Simulation summary

With PBEsol, we obtain for ordered Si₀.₅Ge₀.₁₂₅Sn₀.₃₇₅ (Pmm2) (+1.6% biaxial strain parallel to (010)) a volume of 25.8 Å³/atom.
Calculations on B₄N₂PAs (P3m1) (pressurized to 6 GPa) with PET-OMat-S (machine-learned potential) yield a volume of 9.0 Å³/atom.
Calculations on RbCl2 (I4/mmm) with r²SCAN yield a volume of 35.3 Å³/atom.
Calculations on YBiS₃ (P2₁/m) with r²SCAN yield a volume of 24.3 Å³/atom.
Calculations on RbO2Cl (Cmcm) with r2SCAN+D4 yield a volume of 19.7 Å³/atom.
With r²SCAN, we obtain for BaInAlGe₂ (P3m1) a volume of 26.8 Å³/atom.
Calculations on ordered Ta₀.₅Nb₀.₅W (Immm) with PBEsol yield a volume of 16.5 Å³/atom.
With r²SCAN, we obtain for LuMoN₃ (Ama2) a volume of 14.0 Å³/atom.
With optPBE-vdW, we obtain for lithium aluminate (Pna2₁) a volume of 10.4 Å³/atom. Experimentally, LiAlO2 (P41212) has a volume of 10.43 Å³/atom (345 K, diffraction).
With PET-OMAD-S (machine-learned potential), we obtain for tetragonal zircon BiVO4 (I41/amd) a volume of 14.2 Å³/atom. Measurements on it find a volume of 14.63 Å³/atom (diffraction).
With vdW-DF3-opt1, we obtain for Sr₂Ir₂GaSi (P4mm) a volume of 22.3 Å³/atom.
With r²SCAN, we obtain for NbTiMo₄ (Cmmm) a volume of 16.0 Å³/atom.
With r²SCAN, we obtain for Cs₂ThI₆ (P3̄m1) a volume of 49.5 Å³/atom.
Calculations on Cs₂MoOCl₅ (I4mm) with CHGNet 0.3.0 (machine-learned potential) yield a volume of 32.3 Å³/atom.
With PBEsol, we obtain for HfTi₂VN₄ (P3m1) a volume of 9.6 Å³/atom.
Calculations on diyttrium carbide electride (R3̄m) (-1.6% biaxial strain parallel to (0001)) with PET-OMAD-S (machine-learned potential) yield a volume of 21.7 Å³/atom. When unstrained Y2C (R-3m) is measured, the volume is 22.71 Å³/atom (diffraction).
With PBEsol, we obtain for magnesium sulfide (P4₂/mnm) a volume of 23.5 Å³/atom. In experiments on MgS (Fm-3m), the volume is 17.61 Å³/atom (diffraction).
Calculations on Ti₂AlAg (P4/mmm) with EAM (force field) yield a volume of 17.7 Å³/atom.
Calculations on AlB2-type TiB2 (P6/mmm) (+1.2% biaxial strain in the (10-10) plane) with r2SCAN-L yield a volume of 8.7 Å³/atom. In the lab, unstrained TiB2 (P6/mmm) shows a volume of 8.55 Å³/atom (diffraction).
Calculations on MoSnSSe₃ (P3m1) (pressurized to 1.5 GPa) with rVV10 yield a volume of 22.6 Å³/atom.
Calculations on Mo2RuCu (P4mm) with PET-OMAD-S (machine-learned potential) yield a volume of 13.9 Å³/atom.
With r²SCAN, we obtain for Ti3NbCN3 (P4mm) a volume of 10.0 Å³/atom.
With r2SCAN+D3(BJ), we obtain for Li₃SeF (Pm3̄m) a volume of 12.3 Å³/atom.
Calculations on K₂AuCoO₄ (Pm) with r2SCANh yield a volume of 18.1 Å³/atom.